DFT results

compound, space group, case, method, result, experimental value
beryl (Be3Al2Si6O18), -, -, DFT (r2SCAN), theoretical band-gap energy 6.15 eV, "band gap 8.9 eV (single crystal, 300 K, estimate from VUV reflection and luminescence excitation spectra)"
vanadium oxymonochloride (VOCl), "Pmmn, No. 59", on the r2SCAN+U+rVV10 structure, G0W0@r2SCAN, theoretical direct gap E_g^dir 2.25 eV, "optical gap 2.1 eV (roughly, at an unstated temperature, by optical absorption, on thin flakes)"
Zn2MoO4(TeO3), "P21, No. 4", -, rev-vdW-DF2, mean atomic volume 14.3 Å^3/atom, "volume 14.14 Å³/atom (293 K, diffraction)"
manganese(II) aluminate spinel, "Fd-3m, No. 227", -, DFT-PBEsol, enthalpy of formation -2.59 eV per atom, "formation enthalpy -2100 kJ/mol, or -3.11 eV/atom (298 K, thermochemical tables)"
B2 ruthenium monoaluminide, "Pm-3m, No. 221", -, optB88-vdW, G (polycrystalline average) 102 GPa; E_iso 263 GPa; isotropic transverse contraction ratio 0.286; elastic tensor component C11 317 GPa; elastic tensor component C12 149 GPa; elastic tensor component C13 149 GPa, "shear modulus 106 GPa (polycrystal, experimental column of Table 8), Young's modulus 267 GPa, Poisson's ratio 0.28 (polycrystal, experimental column of Table 8)"
GaV4S8, "F-43m, No. 216", -, optB88-vdW, net spin moment 0.38 Bohr magnetons per atom, saturation moment per atom 0.062 μB
neodymium ditelluride (NdTe2), "P4/nmm, No. 129", -, DFT-PBEsol, mean atomic volume 29.6 Å^3/atom, volume 29.30 Å³/atom (diffraction)
baghdadite (Ca3ZrSi2O9), -, -, r2SCAN+D3, enthalpy of formation -3.44 eV per atom, -